CuPt-ordered Ga2AsSb (space group R3m), +3% biaxial strain in the (0001) plane, other dimensions held
functional: PET-MAD-S 1.6 (machine-learned potential)
E_strain: 18.61 meV atom⁻¹
average in-plane stress (tensile positive): 3.607 GPa

iron vanadate (space group #22)
functional: r2SCAN
average volume per atom: 10.9 Å3/atom
experiment: FeVO4 (Cmcm): volume 11.86 Å³/atom (diffraction)

BaSrPtI (space group #11)
functional: HSE06
lowest ω_opt(Γ) (< 0 if imaginary): 39.73 cm^-1

beta-ZrSi (space group Cmcm)
functional: PBEsol
DOS near E_F (about ±0.2 eV): 0.279 states/eV per atom
mean magnitude of the group velocity on the Fermi surface: 4.997 10⁵ m/s
G_Hill: 97.34 GPa
Young's modulus E in the Hill approximation: 240.7 GPa
polycrystalline Poisson's ratio ν (Hill average): 0.236
longitudinal acoustic velocity (polycrystalline average): 7.009 km/s